When LiLa2TaO6 [P21/c] is calculated with HSE06, the theoretical E_gap is 5.63 eV.
When a (111)-oriented surface of cubic YMgNi4 [F-43m] is calculated with r2SCAN, the surface energy σ is 1.84 J m⁻².
When a (30-31)-oriented surface of hexagonal PrPd3Zn2 [P6/mmm] is calculated with r2SCAN, the electron work function is 3.87 eV.
We ran r²SCAN0 on triclinic SrPdZr7O16 [P1] and found that its mean atomic volume is 12.4 A^3/atom.
When monoclinic Ag16Sn7MoSe16S8 [Pm] is calculated with HSE06, the theoretical E_gap is 0.57 eV.
In the lab, PbZnSiO4 (Pna21) shows a volume of 14.13 Å³/atom (diffraction). When PbZnSiO4 [Pna21] is calculated with r2SCAN, the mean atomic volume is 14.1 A^3/atom.
We ran r²SCAN+rVV10 on a (001)-oriented surface of monoclinic CdAl4P4Se [Cm] and found that its surface energy σ is 1.03 J m⁻².
When monoclinic TiTa3N6 [P21/m] is calculated with r2SCAN, the γ (most stable face and termination) is 0.80 J m⁻² and the work function ϕ of the energetically favoured termination of the easiest-to-form crystal face is 4.31 eV.